HSE06 run on Mn2Zn3O7 (space group #36) finished: theoretical E_g (direct) = 2.08 eV
HSE06 run on Cu3Na2Ge4O12 (space group #2) finished: theoretical E_g (direct) = 3.92 eV
HSE06 run on Np2ZnRb2S6 (space group #12) finished: theoretical E_g (direct) = 2.47 eV
GW (G0W0 from r2SCAN) run on defect chalcopyrite CdAl2Se4 (space group I-4) finished: theoretical E_g (direct) = 3.71 eV, Z factor at the valence band edge = 0.78, quasiparticle weight at the conduction band minimum = 0.81, theoretical SOC-corrected band gap = 3.58 eV, theoretical minimum vertical band gap in the presence of SOC = 3.58 eV [experiment: band gap = 3.07 eV (single crystal, 85 K, transmittance and reflectance), optical gap = 2.95 eV (assuming a direct transition, at room temperature, by optical transmittance and reflectance, on a single crystal)]